First-principles data

Rh2Pd3Pt3 (space group No. 21)
functional: DFT (PBEsol)
remark: without LO-TO splitting
maximum zone-center phonon frequency (no LO-TO splitting): 235 cm^-1

BaAgAl2 (space group No. 166)
functional: PET-OMat-S (machine-learned potential)
remark: without LO-TO splitting
maximum zone-center phonon frequency (no LO-TO splitting): 256 cm^-1

C8H7BrO2 (space group No. 2), pressure: 6 GPa
functional: rVV10
remark: without LO-TO splitting
maximum zone-center phonon frequency (no LO-TO splitting): 3183 cm^-1

delta-TiH2 (space group Fm-3m), -1% uniaxial strain along [110]
functional: PET-MAD-S 1.6 (machine-learned potential)
remark: doubtful: the cells may differ in a second way, such as a distortion that only some of them made, so their differences needn't come from the stated change; without LO-TO splitting
maximum zone-center phonon frequency (no LO-TO splitting): 1335 cm^-1

PdAuGa2 (space group No. 123)
functional: HSE03
remark: without LO-TO splitting
maximum zone-center phonon frequency (no LO-TO splitting): 179 cm^-1

α-niobium dioxide, +0.5% (001) biaxial strain
functional: r2SCAN meta-GGA
remark: without LO-TO splitting
maximum zone-center phonon frequency (no LO-TO splitting): 772 cm^-1

In3GaBSb5 (space group No. 160)
functional: PET-OMat-S (machine-learned potential)
remark: without LO-TO splitting
maximum zone-center phonon frequency (no LO-TO splitting): 511 cm^-1

ScTiNi (space group Pnma)
functional: DFT (PBEsol)
remark: without LO-TO splitting
maximum zone-center phonon frequency (no LO-TO splitting): 275 cm^-1

IrCo2CuGa4 (space group No. 166)
functional: DFT (PBEsol)
remark: without LO-TO splitting
maximum zone-center phonon frequency (no LO-TO splitting): 223 cm^-1

NiAgF4 (space group Cmmm)
functional: HSE06 hybrid DFT
remark: without LO-TO splitting
maximum zone-center phonon frequency (no LO-TO splitting): 460 cm^-1

MgZn3Se4 (space group P-43m)
functional: r2SCAN meta-GGA
remark: without LO-TO splitting
maximum zone-center phonon frequency (no LO-TO splitting): 303 cm^-1

SrMg3SnN4 (space group No. 8)
functional: PET-OMat-S (machine-learned potential)
remark: without LO-TO splitting
maximum zone-center phonon frequency (no LO-TO splitting): 675 cm^-1

ordered Cs0.5K0.5HI2 (space group No. 97)
functional: PET-MAD-S 1.6 (machine-learned potential)
remark: without LO-TO splitting
maximum zone-center phonon frequency (no LO-TO splitting): 842 cm^-1

Fe4Ni5 (space group No. 139)
functional: MEAM (force field)
remark: without LO-TO splitting
maximum zone-center phonon frequency (no LO-TO splitting): 269 cm^-1

Ba2Nb3O8 (space group C2/m)
functional: PET-OMat-S (machine-learned potential)
remark: without LO-TO splitting
maximum zone-center phonon frequency (no LO-TO splitting): 591 cm^-1

La3O (space group R-3c)
functional: MACE-MPA-0 (machine-learned potential)
remark: without LO-TO splitting
maximum zone-center phonon frequency (no LO-TO splitting): 214 cm^-1

tetragonal CHN, pressure: 0.5 GPa
functional: vdW-DF-cx
remark: without LO-TO splitting
maximum zone-center phonon frequency (no LO-TO splitting): 2873 cm^-1

Sr2OPo (space group No. 129)
functional: BEEF-vdW
remark: without LO-TO splitting
maximum zone-center phonon frequency (no LO-TO splitting): 362 cm^-1

Zr2TiMg3 (space group No. 123)
functional: SevenNet-l3i5 (machine-learned potential)
remark: doubtful: it relaxed to a cell whose proportions differ from the given one's by over 8%; without LO-TO splitting
maximum zone-center phonon frequency (no LO-TO splitting): 297 cm^-1

C4H7BrINS2 (space group No. 9), pressure: 12 GPa
functional: PET-OMAD-S+D3(BJ) (machine-learned potential)
remark: without LO-TO splitting
maximum zone-center phonon frequency (no LO-TO splitting): 3133 cm^-1

C7H10O5 (space group No. 1), pressure: 2 GPa
functional: MACE-MPA-0+D3(BJ) (machine-learned potential)
remark: doubtful: it relaxed to a cell whose proportions differ from the given one's by over 8%; without LO-TO splitting
maximum zone-center phonon frequency (no LO-TO splitting): 3205 cm^-1

Nb2GeO6 (space group C2/c)
functional: MACE-MPA-0 (machine-learned potential)
remark: without LO-TO splitting
maximum zone-center phonon frequency (no LO-TO splitting): 847 cm^-1

Sb3Al5PAs7 (space group Pm)
functional: MACE-MPA-0 (machine-learned potential)
remark: without LO-TO splitting
maximum zone-center phonon frequency (no LO-TO splitting): 369 cm^-1

Ga5NAs4 (space group No. 44)
functional: PET-OMat-S (machine-learned potential)
remark: without LO-TO splitting
maximum zone-center phonon frequency (no LO-TO splitting): 534 cm^-1

ordered GaSe0.5S0.5 (space group No. 160), +2% (0001) biaxial strain
functional: r2SCAN+D3(BJ)
remark: without LO-TO splitting
maximum zone-center phonon frequency (no LO-TO splitting): 328 cm^-1
observed: unstrained GaSe0.5S0.5 (alloy, layered hexagonal, P63/mmc): highest zone-centre phonon = 340 cm⁻¹ (Raman spectroscopy)

YTiPt6 (space group No. 123)
functional: HSE03
remark: without LO-TO splitting
maximum zone-center phonon frequency (no LO-TO splitting): 235 cm^-1

IrRh6Zn (space group No. 123)
functional: DFT (PBEsol)
remark: without LO-TO splitting
maximum zone-center phonon frequency (no LO-TO splitting): 241 cm^-1

Al5InNP3As2 (space group No. 6)
functional: PET-OMAD-S (machine-learned potential)
remark: without LO-TO splitting
maximum zone-center phonon frequency (no LO-TO splitting): 526 cm^-1

Y3GaO6 (space group R3)
functional: CHGNet 0.3.0 (machine-learned potential)
remark: without LO-TO splitting
maximum zone-center phonon frequency (no LO-TO splitting): 608 cm^-1

HfCr4Ga3 (space group No. 123)
functional: DFT (PBEsol)
remark: without LO-TO splitting
maximum zone-center phonon frequency (no LO-TO splitting): 255 cm^-1

VMnIrAu (space group No. 47)
functional: DFT-LDA
remark: doubtful; without LO-TO splitting
maximum zone-center phonon frequency (no LO-TO splitting): 241 cm^-1

ordered Ga0.2Al0.8As (space group No. 119)
functional: DFT (PBEsol)
remark: without LO-TO splitting
maximum zone-center phonon frequency (no LO-TO splitting): 386 cm^-1